According to r2SCAN meta-GGA, the cobalt dioxide (100) surface (space group Pnnm) has a surface energy of 1.60 J/m2.
At the HSE06 hybrid DFT level, K2MgNb4O8 (space group R-3m) shows a formation energy of -2.33 eV/atom.
According to r2SCAN meta-GGA, the Be2BN (0001) surface (space group R-3m) has a surface energy of 1.15 J/m2.
At the Meep, on r2SCAN level, Sm3InS (space group Pnma) shows a wire-grid extinction ratio at 365 nm of 18.1 dB and a wire-grid transmittance at 365 nm of 65 %.
According to DFT (PBEsol), Ti2NbC2N (space group P63/mmc) has a density of 6.23 g/cm³, an energy above competing phases of 1 meV/atom and a states at Fermi level of 0.16 per eV per atom.
According to r2SCAN+rVV10, LuHf3NiRh3Bi4 (space group R3m) has a formation energy of -0.71 eV/atom.
According to r2SCAN meta-GGA, SrFe2O4 (space group Pca21) has a net magnetic moment of 0.00 μB/atom.
At the DFT (PBEsol) level, LaScPd2SnTe (space group P-4m2) shows a density of 7.56 g/cm³ and a states at Fermi level of 0.14 per eV per atom.
Experimentally, MoO3 (Pnma) has a band gap of 3.0 eV (orthorhombic layered). Experimentally, MoO3 (orthorhombic alpha-MoO3, Pnma) has a smallest direct gap of 3.2 eV (nanostructure, diffuse reflectance spectroscopy). According to HSE06 hybrid DFT, alpha-MoO3 (space group Pnma) has a computed least direct gap of 4.24 eV and a computed band gap with spin-orbit coupling of 3.28 eV.
At the r2SCAN+U level, Cu3Ti2O6 (space group C2/m) shows a formation energy of -2.05 eV/atom.
According to HSE06 hybrid DFT, CsK2P (space group P63mc) has a computed band gap of 0.75 eV.
In the lab, AlN (F-43m) shows a highest zone-centre phonon of 646 cm⁻¹ (film, infrared spectroscopic ellipsometry). According to r2SCAN, harmonic, wurtzite aluminum nitride has a lowest optical phonon at Γ (negative if imaginary) by r2SCAN of 250 cm⁻¹, a highest phonon at Γ without the LO shift by r2SCAN of 740 cm⁻¹, a lowest phonon among the waves that double the cell (negative if imaginary) by r2SCAN of 181 cm⁻¹, a most imaginary phonon (negative, or 0 if there is none) by r2SCAN of 0 cm⁻¹, a top of the phonon spectrum by r2SCAN of 924 cm⁻¹ and a mean phonon frequency by r2SCAN of 532 cm⁻¹.
At the r2SCAN meta-GGA level, Ta2WMo3 (space group P4mm) shows a net magnetic moment of 0.00 μB/atom.
At the r2SCAN meta-GGA level, TiRu2O6 (space group P42/mnm) shows a volume of 10.6 Å³/atom.
According to r2SCAN+rVV10, Li3PbBi3ZnCl16 (space group P2) has a volume of 25.4 Å³/atom.
According to r2SCAN meta-GGA, Ca3As2F4 (space group Pmm2) has a volume of 17.1 Å³/atom.